r2SCAN predicts that beta-O$_{2}$Pb (+2.4% equibiaxial strain in (100), other strain components zero) has an energy relative to the unstrained cell of 16.47 meV/atom and a mean in-plane stress, positive in tension of 7.353 GPa. r2SCAN gives Cu$_{2}$InS$_{4}$Si in I$\bar{4}$2m, tetragonal a density of 4.181 g/cm³, a mean distance to the nearest neighbour of 2.256 Å, a lattice constant a of 5.732 Å, a lattice constant c of 9.628 Å and a mean distance from the In site to its 4 nearest neighbours of 2.699 Å. HSE06 gives CuF$_{6}$Sn in P$\bar{1}$, triclinic (uniaxial strain ∥ [010]: -3%) a net magnetic moment of 0.12 μB per atom. BEEF-vdW predicts that AuTa in P2$_{1}$/m, monoclinic (in the VAu lattice) has a theoretical band gap of 0.00 eV. Hartree-Fock predicts that CsRb$_{3}$Se$_{2}$ in P$\bar{4}$m2, tetragonal (in the CsRb$_{3}$S$_{2}$ lattice) has a theoretical smallest direct gap of 7.905 eV. HSE06 gives CaMg3Rh4N4 in I4/mmm a formation energy of -0.34 eV per atom. r2SCAN gives B20 NiSi (uniaxial strain ∥ [111]: +2.4%) a volume of 11.2 Å³ per atom. As measured, unstrained NiSi (Pnma) has a volume of 12.15 Å³/atom (diffraction). r2SCAN gives Al$_{4}$Co in I4/m, tetragonal a volume of 13.8 Å³ per atom. r2SCAN gives Cs5K3S2Se2 in Cm (+2.4% uniaxial strain along [100], other dimensions held) (remark: without LO-TO splitting) a highest zone-center phonon frequency of 170 cm⁻¹. r2SCAN gives MgS$_{2}$Se$_{4}$Zn$_{5}$ in Cm, monoclinic (uniaxial strain ∥ [001]: -0.5%) an energy relative to the unstrained cell of 0.181 meV/atom and a uniaxial stress, positive in tension of -0.524 GPa. HSE12 gives D03 Fe$_{3}$Ga a density of states within about 0.2 eV of the Fermi level of 0.559 states/eV per atom, a spin polarisation near the Fermi level of 33.52 % and a largest spin moment on one atom of 3.427 μB. Measurements on it find an ordered moment of 1.7 μB (for Fe). PBEsol gives GaNSc$_{2}$Y in P4/mmm, tetragonal a resistivity times mean free path, ρλ (in the basal plane) of 20.39 10⁻¹⁶ Ω m², a resistivity times mean free path, ρλ (along c) of 19.68 10⁻¹⁶ Ω m², a Poisson's ratio (Hill average) of 0.200, a longitudinal speed of sound in a polycrystal of 6.709 km/s, a transverse speed of sound in a polycrystal of 4.111 km/s and an elastic Debye temperature of 517.5 K.